Computed values

At the DFT-PBEsol level, BaCuO2 (space group P4/mmm) shows a V/N of 14.7 Å^3/atom. At the PET-OMAD-S (machine-learned potential) level, Cu3Al2GaS6 (space group C2/m) shows a V/N of 18.4 Å^3/atom. At the DFT-r2SCAN level, CuAu-ordered In0.5Ga0.5P (space group P-4m2) shows a V/N of 22.9 Å^3/atom. According to OFR2, YCuAl (space group P-62m) has a V/N of 18.6 Å^3/atom. At the DFT-r2SCAN level, CoNiZn2 (space group P4/mmm) shows a V/N of 11.9 Å^3/atom. According to DFT-r2SCAN, Ag2ZnSiS4 (space group Pc) (-3% uniaxial strain along [001]) has a V/N of 20.7 Å^3/atom. According to DFT-r2SCAN, enargite-type copper thiophosphate (under biaxial strain of +0.8% in the (001) plane) has a V/N of 17.3 Å^3/atom. In experiments on unstrained Cu3PS4 (Pmn21), the volume is 17.52 Å³/atom (diffraction). At the DFT-PBEsol level, ordered BaSr0.5Ca3.5Mg (space group I4mm) shows a V/N of 41.1 Å^3/atom.